DFT results

Compound, Space group, System, Method, Remark, Result, experiment
ZrPd2Au, I4/mmm, -, OFR2, -, energy of formation -0.7 eV per atom, -
MgCd2ZnS4, P3m1, -, PET-MAD-S 1.6 (machine-learned potential), without LO-TO splitting, top optical phonon 372 cm⁻¹, -
Ba3SrNb2O9, P-3m1, (0001)-plane biaxial strain: +1.2%, GLLB-SC, -, calculated band gap 5.4 eV, -
LaTaO4, Cmc21, -3.6% biaxial strain in the (010) plane, DFT (r2SCAN), -, volume 13 Å³ per atom, unstrained LaTaO4 (Cmc21): volume = 13.63 Å³/atom (diffraction)
Sc4In3N7, R3m, -, HISS, -, calculated band gap 2.4 eV, -
TaNb3C2N2, P-6m2, -, DFT (r2SCAN), -, density of states within about 0.2 eV of the Fermi level 0.392 states/eV per atom, -
TaTiCo4Al4, Cmmm, -, HISS, -, density of states within about 0.4 eV of the Fermi level 0.271 states/eV per atom; spin polarisation near the Fermi level -1.02 %; largest spin moment on one atom 1.849 μB, -
Zr4Nb4SnGe3, Amm2, -, DFT (r2SCAN), -, energy of formation -0.7 eV per atom, -
HfZrSi2, Amm2, -, MS2, -, calculated band gap 0.0 eV, -
Y2Rh3Ge, R-3m, -, optB88-vdW, -, density of states within about 0.2 eV of the Fermi level 0.558 states/eV per atom, -
LiTiPtAl, F-43m, -, PBE0, -, calculated smallest direct gap 2.851 eV, -
PtSe2, R-3m, pressurized to 1 GPa, r2SCAN+D3(BJ), -, lowest optical phonon at the zone centre (negative if imaginary) 179.2 cm⁻¹, -
In2Al2NSb3, P3m1, -, hybrid DFT (HSE06), -, elastic Debye temperature 220.7 K, -
LaAuZnSb2, P3m1, -, r2SCAN0, -, calculated smallest direct gap 1.011 eV, -
Pb3Hg3SeTe5, Pmm2, -, hybrid DFT (HSE06), -, calculated band gap 0.8 eV, -
TaWMo, Amm2, -, DFT (r2SCAN), -, electron-phonon coupling constant λ 0.212; electrons' mean free path at 300 K 20.54 nm, -
KTlI2, R3m, +3% [11-20] uniaxial strain, WC, -, "energy relative to the unstrained cell 0.930 meV/atom; uniaxial stress, positive in tension 0.233 GPa", -
BaGaAlS4, P4/nbm, -, HLE16, -, mean electronic relative permittivity 3.764; long-wavelength refractive index (mean over directions) 1.940; birefringence (extraordinary less ordinary index) 0.136, -
Mg2STe, R-3m, -, DFT-PBEsol, -, calculated band gap 0.3 eV, -
PdSe2, Pa-3, -, DFT (r2SCAN), without LO-TO splitting, top optical phonon 224 cm⁻¹, "PdSe2 (orthorhombic puckered pentagonal layered, Pbca): highest zone-centre phonon = 271.5 cm⁻¹ (300 K, Raman)"
BeZn2Te3, Cmc21, -, DFT-PBEsol, -, energy of formation -0.4 eV per atom, -
InPCl6, P312, -, HSE06+D3, -, calculated band gap 3.7 eV, -
cubic CeO2, -, +1.5% [001] uniaxial strain, hybrid DFT (HSE06), -, calculated smallest direct gap 3.599 eV, "unstrained CeO2 (fluorite, Fm-3m): smallest direct gap = 3.37 eV (powder, diffuse reflectance)"
VPt, P4/mmm, +2% [001] uniaxial strain, DFT (r2SCAN), -, volume 14 Å³ per atom, unstrained VPt (P4/mmm): volume = 14.08 Å³/atom (diffraction)